| compound | symmetry | method | theoretical band gap [eV] | observed |
|---|---|---|---|---|
| NiS (nickel sulphide) | F-43m | r2SCAN+rVV10 | 0.0 | NiS (hexagonal NiAs-type, low-temperature phase, P63/mmc): band gap = 0.15 eV (single crystal, optical reflectivity) |
| BaZrF6 (barium fluorozirconate) | Fm-3m | DFT-HSE06 | 9.2 | - |
| BiCuSb2 | P3 | r2SCAN+rVV10 | 0.0 | - |
| CuAlS2 (copper aluminium disulphide) | Pmc2_1 | DFT-HSE06 | 2.9 | CuAlS2 (chalcopyrite, I-42d): band gap = 3.5 eV |